DFT results

GGA-PBEsol predicts that GeO2 (#14) has a volume of 14.2 Å³/atom. Measurements on GeO2 (P42/mnm) find a volume of 9.26 Å³/atom (diffraction).
r2SCAN meta-GGA predicts that FeCo2Ni (I4/mmm) (on the lattice of FePt2Ni) has a calculated band gap of 0.00 eV.
BLYP predicts that beta-tridymite SiO2 (+1.2% shear deformation between [1-100] and [0001]) has a mean electron mass of 0.61 m_e. In the lab, SiO2 (amorphous) shows an electron mass of 0.5 m_e (film, tunnelling effective mass, thermally grown thin oxide, Fowler-Nordheim tunnelling).
GGA-PBEsol gives Hf5Zn4Al (#123) a volume of 17.5 Å³/atom.
r2SCAN+rVV10 predicts that RhCuF6 (#12) (C2/m atomic arrangement with 100% mixed pairs) has a net moment of 0.25 μB/atom.
GGA-PBEsol gives NiGeO3 (#155) a bulk modulus of 217 GPa.
OFR2 gives Ti2CoPtSi2 (#160) an energy of formation of -0.52 eV/atom.
r2SCAN meta-GGA predicts that Sr2Sb2O7 (#12) has a mean electron mass of 0.50 m_e.
MS1 predicts that Co2NiIn3 (#139) (I4/mmm atomic arrangement with 56% mixed pairs) has a density of states within about 0.4 eV of the Fermi level of 0.390 states/eV per atom, a spin polarisation near the Fermi level of -21.17 % and a largest spin moment on one atom of 1.365 μB.
evGW0@PBEsol gives Ag2In2Te3S (#5) a calculated band gap of 0.76 eV.
r2SCAN meta-GGA gives Co9AgCu2 (P-1) (-1% biaxial strain in the (001) plane) a net moment of 1.40 μB/atom.
HSE06 hybrid DFT predicts that Ti2RuNi2Ga5 (#123) has a density of states within about 0.2 eV of the Fermi level of 0.333 states/eV per atom.
r2SCAN+D3(BJ) predicts that Hf2Zr2Se7Te (Pm) (-1.5% uniaxial strain along [100]) has a volume of 25.9 Å³/atom.
DFT-LDA gives Cs2FeF6 (#164) (ferromagnetic (10-11) sheets with alternating magnetization) a net moment of 0.00 μB/atom.
optB88-vdW predicts that CrB (Cmcm) (+1.5% shear strain between [001] and [100]) has a density of states within about 0.2 eV of the Fermi level of 0.661 states/eV per atom and a mean Fermi velocity of 3.405 10⁵ m/s.
r2SCAN meta-GGA predicts that Cu2CdSnS3Se (#8) (Cm atomic arrangement with 50% mixed pairs) has an energy of formation of -0.43 eV/atom.